Computed values

According to r2SCAN, YAuO₂ in P6₃/mmc, #194 has a volume of 16.5 Å³ per atom.

At the r²SCAN+D4 level, C₈H₅ClAs₄ in P1̄, #2 shows an energy of formation of 0.30 eV per atom.

According to PET-OMat-S (machine-learned potential), ZrZnPbAl in Pmmm, #47 has a lowest optical phonon at the zone centre (negative if imaginary) of 85.89 cm⁻¹.

At the r2SCAN level, half-Heusler MgCuSb ((001)-plane biaxial strain: +3%) shows a lowest optical phonon at the zone centre (negative if imaginary) of 146.3 cm⁻¹.

At the HSE06 level, IrGe₄ in P3₁21, #152 ((0001)-plane biaxial strain: -4.5%) shows a volume of 16.3 Å³ per atom.

At the r2SCAN level, YPd₂Al in P6₃/mmc, #194 shows an elastic constant C33 of 153.7 GPa, an elastic constant C44 of 38.80 GPa, a Poisson's ratio (Hill average) of 0.343, a longitudinal speed of sound in a polycrystal of 4.750 km/s, a transverse speed of sound in a polycrystal of 2.324 km/s and an elastic Debye temperature of 292.7 K.

At the rVV10 level, SiO2 in C2/m shows a calculated smallest direct gap of 5.321 eV. Experimentally, SiO2 (P42/mnm) has an optical gap of 8.75 eV (single crystal, 290 K, optical absorption threshold).

At the HSE06+D3(BJ) level, CO₂ in P4₂/mnm, #136 (P = 1.5 GPa) shows a calculated band gap of 8.48 eV.

At the LDA level, NaReF₆ in Fm3̄m, #225 (remark: doubtful: it includes the strain energy of another functional's geometry) shows an energy of formation of -2.51 eV per atom.

At the PBEsol level, ordered Hf₀.₇₅Ti₀.₂₅RhSi in P1̄, #2 shows a density of states within about 0.4 eV of the Fermi level of 0.638 states/eV per atom and an energy relative to the Pm order of 0.457 meV/atom.

According to LDA, HfGe2SSe5 in Cm has a density of states within about 0.2 eV of the Fermi level of 0.250 states/eV per atom.

According to PET-OMat-S (machine-learned potential), Ru₇Co in Fm3̄m, #225 (+1.6% biaxial strain parallel to (001), zero out-of-plane strain) has an energy relative to the unstrained cell of 12.90 meV/atom and a mean in-plane stress, positive in tension of 9.255 GPa.